DFT results

Q: What does hybrid DFT (HSE06) give for molybdenum cobalt boride (MoCo2B2) (space group #139) (on the lattice of NbCo2B2)?
A: The density of states within about 0.2 eV of the Fermi level is 0.406 states/eV per atom.

Q: What does r2SCAN+rVV10 give for the Ag-Au-Sn compound AgAuSn (space group #166)?
A: The density of states within about 0.2 eV of the Fermi level is 0.295 states/eV per atom.

Task: estimate the DFT (r2SCAN) result for tantalum tungsten vanadium carbide (Ta2WVC4) (space group #25).
Answer: density of states within about 0.2 eV of the Fermi level 0.715 states/eV per atom

Q: What does rVV10 give for yttrium zinc silicide (YZnSi) (space group #109) (on the lattice of LaZnSi)?
A: The density of states within about 0.2 eV of the Fermi level is 0.460 states/eV per atom.

Q: What does WC give for TaNbNi2 (space group P4/mmm) (on the lattice of TaNbRu2)?
A: The density of states within about 0.2 eV of the Fermi level is 1.483 states/eV per atom and the mean Fermi velocity is 2.642 10⁵ m/s.

Q: What does DFT (r2SCAN) give for Al2B3As3Sb2 (space group #44)?
A: The density of states within about 0.2 eV of the Fermi level is 0.050 states/eV per atom.

Q: What does hybrid DFT (HSE06) give for the Ta-Mo compound Ta2Mo3 (space group #69)?
A: The density of states within about 0.2 eV of the Fermi level is 0.489 states/eV per atom.

Q: What does TM give for cadmium platinum tin oxide (CdPtSn2O6) (space group #65) (-0.75% uniaxial strain along [001])?
A: The density of states within about 0.2 eV of the Fermi level is 0.076 states/eV per atom, the energy relative to the unstrained cell is 0.591 meV/atom and the uniaxial stress, positive in tension is -1.609 GPa.

Q: What does DFT-PBEsol give for TiVMoCo (space group F-43m)?
A: The density of states within about 0.2 eV of the Fermi level is 0.652 states/eV per atom, the mean Fermi velocity is 2.476 10⁵ m/s, the shear modulus (Hill average) is 99.97 GPa, the Young's modulus (Hill average) is 259.9 GPa, the elastic constant C11 is 401.1 GPa and the elastic constant C12 is 124.2 GPa.

Q: What does DFT-PBEsol give for VW3CN3 (space group Amm2)?
A: The density of states within about 0.2 eV of the Fermi level is 0.409 states/eV per atom, the shear modulus (Hill average) is 243.9 GPa, the Young's modulus (Hill average) is 605.5 GPa, the Poisson's ratio (Hill average) is 0.241, the longitudinal speed of sound in a polycrystal is 7.142 km/s and the transverse speed of sound in a polycrystal is 4.171 km/s.

Q: What does DFT-PBEsol give for manganese carbide (Mn2C) (space group #140)?
A: The density of states within about 0.2 eV of the Fermi level is 0.988 states/eV per atom, the spin polarisation near the Fermi level is -8.23 % and the largest spin moment on one atom is 0.286 μB.

Measurements on unstrained Pt (Fm-3m) find a plasma energy of 6.6 eV (300 K, infrared Drude fit), a plasma energy of 5.15 eV (Drude fit by eye to infrared optical constants) and a plasma energy of 5.1 eV.
Q: What does DFT (r2SCAN) give for platinum (+0.75% biaxial strain in the (111) plane)?
A: The density of states within about 0.2 eV of the Fermi level is 1.744 states/eV per atom, the mean Fermi velocity is 4.295 10⁵ m/s, the Drude plasma energy (mean over directions) is 8.860 eV, the Drude plasma energy (in the basal plane) is 8.751 eV, the Drude plasma energy (along c) is 9.075 eV and the resistivity times mean free path, ρλ (mean over directions) is 3.649 10⁻¹⁶ Ω m².